{"formula": "SnGeBi2Sb2Te8", "sg": "P2", "xc": "B3LYP", "calculated band gap Eg [eV]": 0.86}
{"formula": "Ta2Nb3N5", "sg": "C2", "xc": "DFT-PBE", "frequency of the lowest Γ-point optical mode (negative values denote imaginary frequencies) [cm^-1]": 195.1}
{"formula": "rhombohedral In4Te3", "sg": "R-3m, #166", "measured": "In4Te3 (Pnnm): volume = 31.62 Å³/atom (diffraction)", "xc": "DFT-PBEsol", "cell volume per atom [A^3/atom]": 29.5}
{"formula": "orthorhombic HfSnO4", "sg": "Cmmm, #65", "case": "neutral Hf-site vacancy (V_Hf), simulation box of 24 atoms", "xc": "DFT (LDA)", "remark": "doubtful: the moment doesn't fit the electron count, so bands are partly filled on this k-mesh", "M_tot per cell [Bohr magnetons]": 3.737, "maximum local spin moment [Bohr magnetons]": 0.702}
{"formula": "beta-Li2SO4", "sg": "P2_1/c, #14", "measured": "volume = 11.70 Å³/atom (diffraction)", "xc": "MACE-MPA-0 (machine-learned potential)", "cell volume per atom [A^3/atom]": 12.4}
{"formula": "thortveitite (Sc2Si2O7)", "xc": "DFT-PBE", "remark": "doubtful: it includes the strain energy of another functional's geometry", "heat of formation [eV per atom]": -3.17}
{"formula": "rhombohedral ZnGeN2", "sg": "R3m, #160", "case": "neutral N-site vacancy (V_N) (next to 3 Ge and 1 Zn), simulation box of 28 atoms", "measured": "ZnGeN2 (Pna21): band gap = 3.4 eV (vapor-liquid-solid grown, photoluminescence)", "xc": "DFT-PBE", "calculated largest gap near EF [eV]": 0.480, "calculated electronic gap between occupied and empty levels [eV]": 0.000}
{"formula": "monoclinic Mg5ZnO6", "sg": "C2/m, #12", "case": "N substitutional on O (N_O) (next to 5 Mg and 1 Zn), 8.33% N-doped", "xc": "DFT-PBE", "a-axis length [Å]": 15.71, "cell parameter along the b axis [Å]": 3.023, "lattice parameter c [Å]": 5.211, "⟨dNN⟩ (dopant site, 6-fold coordination) [Å]": 2.144, "per-atom volume change ΔV/V0 [%]": 0.895}
{"formula": "monoclinic ordered Na0.25Li0.75Ge2N3", "sg": "Cm, #8", "xc": "DFT-PBE", "harmonic average of the effective mass of holes over crystal directions [m₀]": 2.946, "mixing energy relative to LiGe2N3 and NaGe2N3 in the Cmc21 structure [meV atom⁻¹]": 10.72}
{"formula": "tetragonal Sc2InN3", "sg": "I4/mmm, #139", "case": "neutral N-site vacancy (V_N) (next to 1 In and 5 Sc), 30-atom supercell, referenced to the pure elements", "xc": "DFT-PBE", "E_f [eV]": 2.84}
{"formula": "tetragonal ordered Ge0.5Si2.5N4", "sg": "I-4, #82", "case": "neutral Si-site vacancy (V_Si) (site 2 of 2), 28-atom supercell, referenced to the pure elements", "xc": "DFT (r2SCAN)", "E_f [eV]": 10.22}
{"formula": "tetragonal BeTiNi2", "sg": "P4/mmm, #123", "case": "neutral antisite Be on the Ni sublattice (Be_Ni), 32-atom supercell, referenced to the pure elements", "xc": "DFT-PBEsol", "E_f [eV]": 0.71}
{"formula": "wurtzite CdSe", "measured": "band gap = 1.74 eV (α, 298 K)", "xc": "hybrid DFT (HSE06)", "calculated smallest valence-to-conduction band gap at the same k-point [eV]": 1.644}
{"formula": "monoclinic ordered Cd0.2Hg0.4Zn0.4Te", "sg": "Cm, #8", "xc": "PET-OMat-S (machine-learned potential)", "frequency of the lowest Γ-point optical mode (negative values denote imaginary frequencies) [cm^-1]": 21.01}
{"formula": "VS2", "case": "neutral V vacancy in a sheet, 36-atom cell", "xc": "DFT-PBEsol", "vertical distance between the top and bottom atoms [Å]": 2.956, "average outward displacement of the defect's nearest neighbors [Å]": -0.024, "max. displacement of host atoms [Å]": 0.088}
{"formula": "tetragonal Ca3Cu2O4Cl2", "sg": "I4/mmm, #139", "case": "neutral interstitial F atom (F_i), 44-atom supercell, referenced to the pure elements", "xc": "DFT (r2SCAN)", "E_f [eV]": -1.70}